Relaxed structures from a DFT study of 2H-MoSe2 (P63/mmc) with Ru on 4.17% of the Mo sites (6.7×10²⁰ cm⁻³); bulk layered crystal, periodic array of neutral dopants, at the undoped r2SCAN+rVV10 lattice

They can include metastable forms, forms that only their symmetry keeps from distorting, and reference structures, such as a clean host or a free molecule. Many lattices were held, and may come from another functional.

A doped cell (23 Mo, 1 Ru and 48 Se atoms, net moment 2 μB), relaxed in r2SCAN+rVV10 on the undoped crystal's lattice:
72
Lattice="9.916 -5.725 0 0 -11.45 0 0 0 -13.0926" pbc="T T T"
Se 3.314 -13.36 -11.489
Se 6.61 -13.358 -11.48
Se 4.964 -10.502 -11.489
Se 8.266 -10.487 -11.489
Se 3.306 -7.633 -11.48
Se 6.602 -7.635 -11.489
Se 1.65 -4.762 -11.489
Se 4.952 -4.777 -11.489
Se 0 -1.909 -11.48
Se 8.278 -16.212 -11.446
Se 1.638 -10.487 -11.446
Se 0 -7.651 -11.446
Mo 4.957 -12.404 -9.819
Mo 8.242 -12.376 -9.819
Ru 0 -9.542 -9.819
Mo 3.341 -9.537 -9.819
Mo 6.611 -9.542 -9.819
Mo 1.675 -6.651 -9.819
Mo 4.959 -6.679 -9.819
Mo 8.25 -6.712 -9.819
Mo 0 -3.818 -9.819
Mo 3.305 -3.817 -9.819
Mo 6.576 -3.812 -9.819
Mo 1.666 -0.987 -9.819
Se 8.278 -16.212 -8.193
Se 3.314 -13.36 -8.15
Se 6.61 -13.358 -8.159
Se 1.638 -10.487 -8.193
Se 4.964 -10.502 -8.15
Se 8.266 -10.487 -8.15
Se 0 -7.651 -8.193
Se 3.306 -7.633 -8.159
Se 6.602 -7.635 -8.15
Se 1.65 -4.762 -8.15
Se 4.952 -4.777 -8.15
Se 0 -1.909 -8.159
Se 1.653 -12.403 -4.935
Se 4.959 -12.405 -4.933
Se 8.264 -12.404 -4.935
Se 0 -9.542 -4.933
Se 3.305 -9.542 -4.935
Se 6.611 -9.542 -4.933
Se 1.652 -6.679 -4.935
Se 4.957 -6.68 -4.933
Se 8.263 -6.678 -4.935
Se 0 -3.816 -4.933
Se 3.305 -3.817 -4.933
Se 6.611 -3.817 -4.935
Mo 6.612 -13.359 -3.273
Mo 1.652 -10.496 -3.273
Mo 4.958 -10.496 -3.273
Mo 8.264 -10.496 -3.273
Mo 0 -7.634 -3.273
Mo 3.304 -7.634 -3.273
Mo 6.611 -7.633 -3.273
Mo 1.652 -4.771 -3.273
Mo 4.958 -4.771 -3.273
Mo 8.264 -4.771 -3.273
Mo 0 -1.907 -3.273
Mo 3.305 -1.908 -3.273
Se 1.653 -12.403 -1.612
Se 4.959 -12.405 -1.613
Se 8.264 -12.404 -1.612
Se 0 -9.542 -1.613
Se 3.305 -9.542 -1.612
Se 6.611 -9.542 -1.613
Se 1.652 -6.679 -1.612
Se 4.957 -6.68 -1.613
Se 8.263 -6.678 -1.612
Se 0 -3.816 -1.613
Se 3.305 -3.817 -1.613
Se 6.611 -3.817 -1.612

A doped cell (23 Mo, 1 Ru and 48 Se atoms), relaxed in r2SCAN+rVV10 on the undoped crystal's lattice:
72
Lattice="9.916 -5.725 0 0 -11.45 0 0 0 -13.0926" pbc="T T T"
Se 6.621 -13.361 -11.474
Se 3.295 -13.324 -11.488
Se 4.975 -10.505 -11.502
Se 8.29 -10.526 -11.487
Se 6.613 -7.667 -11.479
Se 3.353 -7.607 -11.501
Se 1.654 -4.754 -11.503
Se 4.932 -4.755 -11.479
Se 8.174 -4.824 -11.525
Se 0.004 -1.9 -11.475
Se 1.598 -10.395 -11.392
Se 0.062 -7.734 -11.392
Ru 9.667 -15.412 -9.819
Mo 1.651 -12.38 -9.821
Mo 4.954 -12.397 -9.821
Mo 8.286 -12.421 -9.82
Mo 6.629 -9.585 -9.821
Mo 3.41 -9.469 -9.821
Mo 4.972 -6.673 -9.822
Mo 8.237 -6.678 -9.821
Mo 1.769 -6.627 -9.821
Mo 0.006 -3.826 -9.821
Mo 3.278 -3.782 -9.822
Mo 6.599 -3.843 -9.821
Se 6.621 -13.362 -8.167
Se 3.295 -13.324 -8.155
Se 8.29 -10.525 -8.154
Se 1.599 -10.395 -8.249
Se 0.063 -7.734 -8.249
Se 6.612 -7.666 -8.165
Se 4.931 -4.755 -8.165
Se 0.004 -1.9 -8.167
Se 4.975 -10.505 -8.139
Se 3.354 -7.606 -8.141
Se 1.654 -4.753 -8.139
Se 8.173 -4.824 -8.116
Se 9.906 -15.272 -4.936
Se 4.952 -12.408 -4.934
Se 8.259 -12.409 -4.937
Se 3.296 -9.546 -4.936
Se 6.605 -9.546 -4.934
Se 9.91 -9.544 -4.934
Se 1.644 -6.685 -4.936
Se 4.952 -6.682 -4.935
Se 8.256 -6.685 -4.935
Se 3.298 -3.819 -4.935
Se 6.602 -3.82 -4.935
Se 1.646 -0.955 -4.937
Mo 6.606 -13.362 -3.275
Mo 9.908 -13.365 -3.275
Mo 1.643 -10.499 -3.275
Mo 4.95 -10.499 -3.275
Mo 8.258 -10.501 -3.274
Mo 3.298 -7.637 -3.275
Mo 6.604 -7.638 -3.274
Mo 9.91 -7.636 -3.274
Mo 1.646 -4.775 -3.275
Mo 4.95 -4.774 -3.275
Mo 8.255 -4.776 -3.275
Mo 3.298 -1.91 -3.274
Se 9.907 -15.272 -1.614
Se 4.952 -12.408 -1.615
Se 8.259 -12.41 -1.612
Se 3.296 -9.546 -1.614
Se 6.605 -9.547 -1.615
Se 9.91 -9.544 -1.615
Se 1.644 -6.685 -1.614
Se 4.952 -6.682 -1.614
Se 8.256 -6.685 -1.614
Se 3.298 -3.819 -1.614
Se 6.602 -3.82 -1.614
Se 1.646 -0.955 -1.612
